Simulation summary

Cd₅Se₂Te₃ (Cm, No. 8) by MACE-MPA-0+D3(BJ) (machine-learned potential) -> enthalpy of formation -0.44 eV atom⁻¹
In₃B₃P₄As₂ (Cm, No. 8) by PET-OMAD-S (machine-learned potential) -> bulk elastic modulus 80 GPa
rhombohedral Sb, +2% uniaxial strain along [11-20] by r2SCAN -> V/N 31.6 Å³ per atom; vs observed: unstrained Sb (R-3m): volume 30.21 Å³/atom (299 K, diffraction)
Mo2FeB2 (P4/mbm), -1% uniaxial strain along [100] by PBEsol -> c-axis length 3.150 angstrom, density ρ 8.791 g/cm^3, nearest-neighbor distance averaged over all atoms 2.107 angstrom, shortest Mo–neighbor distance in the first coordination shell 2.299 angstrom, maximum distance from Mo to its first-shell neighbors 2.317 angstrom, average lateral strain 0.306 %; vs observed: unstrained Mo2FeB2 (Si2U3 type, P4/mbm): a = 5.782, c = 3.148 Å; unstrained Mo2FeB2 (P4/mbm): density 8.441 g/cm³
NbSe₂, two-dimensional crystal, -2.4% biaxial strain in its plane by PBE -> nearest-neighbor distance averaged over all atoms 2.597 angstrom, thickness between the outermost atoms 3.414 angstrom, shortest Nb–neighbor distance in the first coordination shell 2.597 angstrom, maximum distance from Nb to its first-shell neighbors 2.597 angstrom
Ti2PdPt (Pmm2) by rSCAN -> density of states within about 0.2 eV of the Fermi energy 0.923 states/eV per atom, avg. Fermi velocity vF 3.497 10⁵ m/s
spinel V₃O₄, +1.2% biaxial strain in the (001) plane by PBEsol (remark: doubtful: the cells may be in different spin or electronic states, so their differences needn't come from the stated change) -> shortest V–neighbor distance in the first coordination shell 1.923 angstrom
AuAg₂PdIn (R3m, No. 160), -2.4% biaxial strain in the (0001) plane by PBEsol -> density of states within about 0.2 eV of the Fermi energy 0.309 states/eV per atom, E_strain 9.566 meV per atom, average in-plane stress (tensile positive) -4.096 GPa
SnSi2O6 (C2) by PBEsol -> V/N 14.1 Å³ per atom
LaYScAlO6 (R3) by SCAN -> CBM effective mass 1.89 m0
W₂MoS₄Se₂, two-dimensional crystal, +3% biaxial strain in its plane by GFN1-xTB (tight binding) -> calculated band-gap energy 1.23 eV
Tl₃SbTe₃ (R3m, No. 160), +2.25% shear strain between [0001] and [11-20] by PBEsol (remark: doubtful) -> shortest Tl–neighbor distance in the first coordination shell 3.280 angstrom, maximum distance from Tl to its first-shell neighbors 3.315 angstrom
ScAlO₃ (R3m, No. 160) by r2SCAN -> directional harmonic mean hole mass ⟨1/mh*⟩⁻¹ 0.899 m0
TiSi4C5 (R3m), -2.4% biaxial strain in the (11-20) plane by GFN1-xTB (tight binding) -> calculated band-gap energy 0.46 eV
SnZnO₂ (P4mm, No. 99) by PBE+D3(BJ) -> C44 -3.12 GPa
Bi₂Sb₂Se₃Te₃ (R3m, No. 160) by PBE+D3(BJ) (remark: doubtful: the gap is so narrow that the bands may be inverted) -> CBM effective mass 0.12 m0
CdI₂, two-dimensional crystal by PBE -> electron affinity (EA) 3.92 eV
ZrI₄ (P4̄3m, No. 215), -1% biaxial strain in the (001) plane by rev-vdW-DF2 -> V/N 45.8 Å³ per atom
Ga2S3 (R-3c), on the lattice of In2S3 by PBEsol -> nearest-neighbor distance averaged over all atoms 2.604 angstrom, avg. NN distance at the Ga site (6 neighbors) 2.609 angstrom
ZrWMo₄N₆ (P3m1, No. 156), -2.4% uniaxial strain along [1-100] by PBEsol -> average lateral strain 0.596 %
CdMg₃Sn₂O₈ (Imm2, No. 44) by MACE-MPA-0 (machine-learned potential) (remark: without LO-TO splitting) -> highest phonon wavenumber at q = 0 (without LO–TO splitting) 643 cm⁻¹
In₈Te₂Se₅S, two-dimensional crystal, -1.5% uniaxial strain in its plane, at right angles to a shortest lattice vector by HSE06@PBE -> calculated band-gap energy 2.34 eV
HfZrS₂Se₂ (Pm, No. 6), +1.6% uniaxial strain along [010] by PBE+D3(BJ) -> V/N 23.2 Å³ per atom
Hg₄ZnTe₅ (I4̄m2, No. 119) by PET-OMAD-S (machine-learned potential) -> lowest optical-branch frequency at the BZ center (negative for an imaginary mode) 11.62 cm⁻¹